compound; space group; case; functional; theoretical band gap [eV]; measured
SnTiSe₄O₁₂; P1̄, #2; -; B3LYP; 4.4; -
wurtzite ZnS; P63mc; (10-10) surface, 6.6 Å film; GLLB-SC; 4.2; bulk ZnS (2H, P63mc): band gap = 3.91 eV (2 K, gap at Gamma)
wurtzite MgTe; P63mc; (10-10) surface, 4.0 Å film; PBEsol; 2.9; bulk MgTe (β, wurtzite, P63mc): band gap = 3.49 eV (direct)
Zr4S6TeSe; -; sheet; HSE06; 0.9; -
Ni₂KSe₂; I4/mmm, #139; (100) slab, 3.9 Å thick; BLYP; 0.0; bulk Ni2KSe2 (I4/mmm): band gap = 0 eV (metallic, no gap)
AgIrSi₂; Pmn2₁, #31; (100) slab, 7.1 Å thick; PBEsol; 0.0; -
Cu₂Ti; Cmcm, #63; -; r2SCAN+rVV10; 0.0; -
YAlN2; P3m1; (11-20) surface, 3.4 Å film; PBE0@PBE; 3.3; -